First-principles data

formula  symmetry  functional  result  observed
half-Heusler HfNiSn  F-43m  HSE06 hybrid DFT  calculated smallest valence-to-conduction band separation at the same k-point 1.50 eV; calculated band gap including spin-orbit coupling 0.40 eV  band gap 0.49 eV (roughly, above 200 K, from the activation of conduction, on a single crystal)
NaInTe2  I4/mcm  HSE06 hybrid DFT  calculated smallest valence-to-conduction band separation at the same k-point 1.55 eV; calculated band gap including spin-orbit coupling 1.27 eV  -
Ba2ZnO3  C2/c  HSE06 hybrid DFT  calculated smallest valence-to-conduction band separation at the same k-point 4.48 eV; calculated band gap including spin-orbit coupling 4.46 eV  -
NaLa(SO4)2  P-1  HSE06 hybrid DFT  calculated smallest valence-to-conduction band separation at the same k-point 7.44 eV; calculated density 3.85 g/cm3; energy above the convex hull of competing phases -15 meV atom⁻¹  -
BaMn2O3  Immm  HSE06 hybrid DFT  calculated smallest valence-to-conduction band separation at the same k-point 3.05 eV; calculated density 5.80 g/cm3; energy above the convex hull of competing phases 3 meV atom⁻¹  -
ZnBe3Te4  R3m  r²SCAN+rVV10  calculated smallest valence-to-conduction band separation at the same k-point 2.88 eV  -
Li2ZnSiS4  Pc  HSE06 hybrid DFT  calculated smallest valence-to-conduction band separation at the same k-point 4.68 eV  -
Ca3PbTi4O12  Pm  HSE06 hybrid DFT  calculated smallest valence-to-conduction band separation at the same k-point 3.06 eV  -
Ca5Pb2MgBr16  Cm  HSEsol  calculated smallest valence-to-conduction band separation at the same k-point 4.84 eV; calculated density 3.89 g/cm3; energy above the convex hull of competing phases 15 meV atom⁻¹  -
defect chalcopyrite ZnGa2Te4  -  HSE06 hybrid DFT  calculated smallest valence-to-conduction band separation at the same k-point 1.99 eV; calculated band gap including spin-orbit coupling 1.50 eV  band gap 1.35 eV (defect chalcopyrite, 298 K), band gap 1.35 eV (defect chalcopyrite, 298 K, structure uncertain)
MgZnTeSe  P3m1  HSE06 hybrid DFT  calculated smallest valence-to-conduction band separation at the same k-point 2.52 eV; calculated band gap including spin-orbit coupling 2.23 eV; calculated density 4.41 g/cm3; energy above the convex hull of competing phases 26 meV atom⁻¹  -
BaBe2N2  I4/mcm  HSE06 hybrid DFT  calculated smallest valence-to-conduction band separation at the same k-point 2.38 eV; calculated band gap including spin-orbit coupling 2.32 eV  -
Sr2SiS4  Pnma  HSE06 hybrid DFT  calculated smallest valence-to-conduction band separation at the same k-point 3.93 eV  Sr2SiS4 (monoclinic P21/m): band gap 4.35 eV (powder, diffuse reflectance)
In(TeO3)F  P21/c  HSE06+D3  calculated smallest valence-to-conduction band separation at the same k-point 5.00 eV; calculated band gap including spin-orbit coupling 4.83 eV; calculated density 6.02 g/cm3; energy above the convex hull of competing phases -11 meV atom⁻¹  -
Mg2ZnS3  Cmc21  HSE06 hybrid DFT  calculated smallest valence-to-conduction band separation at the same k-point 4.16 eV; calculated density 2.67 g/cm3; energy above the convex hull of competing phases 15 meV atom⁻¹  -
Tl6WO12  R-3  HSE06 hybrid DFT  calculated smallest valence-to-conduction band separation at the same k-point 1.42 eV  -